DFT results

- Na2PtC2 [P-3m1]: PET-OMat-S (machine-learned potential) mean atomic volume 18.7 Å³ per atom
- CoNi3Cu8 [Pm-3m], -2.4% biaxial strain in the (110) plane: DFT (PBE) mean atomic volume 13.7 Å³ per atom
- cubic double perovskite Rb2AgSbBr6: DFT (PBEsol) mean atomic volume 33.6 Å³ per atom
- Ir3VO8 [Cmmm]: DFT (PBE) mean atomic volume 10.8 Å³ per atom
- MnZn13 [C2/m]: SevenNet-l3i5 (machine-learned potential) mean atomic volume 15.0 Å³ per atom
- BaSrW2O8 [I-4]: DFT (PBEsol) mean atomic volume 15.6 Å³ per atom
- ordered Hf0.5Zr0.5S2 [P-4m2]: PET-MAD-S 1.6 (machine-learned potential) mean atomic volume 20.9 Å³ per atom
- Sn2HgSe3 [P-3m1]: PET-OMat-S (machine-learned potential) mean atomic volume 26.8 Å³ per atom
- hexagonal MoP: DFT (PBEsol) mean atomic volume 14.2 Å³ per atom [observed: volume = 14.35 Å³/atom (diffraction)]
- Mo3ReS8 [P-6m2], at 6 GPa: GFN1-xTB (tight binding) (remark: doubtful: it relaxed to a cell whose proportions differ from the given one's by over 8%) mean atomic volume 16.2 Å³ per atom
- CuAu-ordered Ga2PAs [P-4m2]: DFT (PBE) mean atomic volume 22.4 Å³ per atom
- Al4Zr2C5 [R-3m], +1.5% biaxial strain in the (0001) plane: DFT (PBEsol) mean atomic volume 12.2 Å³ per atom [observed: unstrained Al4Zr2C5 (R3m): volume = 11.86 Å³/atom (diffraction)]